Cd6S2Se3Te (space group Cm), -0.8% biaxial strain in the (001) plane
functional: LDA
energy relative to the unstrained cell: 0.713 meV/atom
mean in-plane stress, positive in tension: -0.519 GPa

C₄Cl₆Ge₂O₄Ru (space group P2₁/c), at a pressure of 3 GPa
functional: optB88-vdW
volume: 18.6 Å³ per atom
measured: C4Cl6Ge2O4Ru (P21/c) at ambient pressure: volume = 22.58 Å³/atom (diffraction)